beta-Cs3Sb2Cl9: calculated and measured properties

### Highest zone-center phonon (calculated without LO-TO splitting)
| source | value | notes |
|---|---|---|
| r²SCAN+rVV10 | 305 cm⁻¹ | calculated |
| experiment | 315 cm⁻¹ | orthorhombic beta phase, single crystal, 300 K, Raman spectroscopy |

### Band gap
| source | value | notes |
|---|---|---|
| r²SCAN+rVV10 | 2.47 eV | calculated |
| HSE06 | 2.93 eV | calculated |
| experiment | 2.86 eV | optical gap, orthorhombic beta phase, UV-vis absorption |
| experiment | 2.98 eV | optical gap, orthorhombic beta phase, UV-vis diffuse reflectance |